DFT results

At the PBE+U level, intermetallic Gd6Cd22Al (No. 225) shows a mean atomic volume of 23.9 A^3/atom.
At the rev-vdW-DF2 level, MnHfO2Br2 (No. 25) (+3.6% [010] uniaxial strain) shows a mean atomic volume of 20.6 A^3/atom.
Experiment gives Cu2CoSnSe4 (I-42m) a volume of 22.72 Å³/atom (diffraction). According to DFT-PBEsol, the copper cobalt tin selenide Cu2CoSnSe4 (No. 42) has a mean atomic volume of 21.8 A^3/atom.
According to PET-OMat-S (machine-learned potential), the indium aluminum nitride In5Al2N7 (No. 5) (ε_biax = -1.6% in the (001) plane) has a mean atomic volume of 14.1 A^3/atom.
At the DFT-PBEsol level, intermetallic Mg2Pt (No. 180) (ε_biax = +2% in the (10-10) plane) shows a mean atomic volume of 19.1 A^3/atom.
According to MACE-MPA-0 (machine-learned potential), GeTi3O8 (No. 65) has a mean atomic volume of 10.4 A^3/atom.
Experimentally, Mg2Sn (Fm-3m) has a volume of 25.73 Å³/atom (diffraction). At the DFT (LDA) level, antifluorite Mg2Sn shows a mean atomic volume of 24.7 A^3/atom.
Experiment gives La2Zr2O7 (Fd-3m) a volume of 14.26 Å³/atom (diffraction). At the PET-OMAD-S (machine-learned potential) level, La2Zr2O7 pyrochlore shows a mean atomic volume of 14.5 A^3/atom.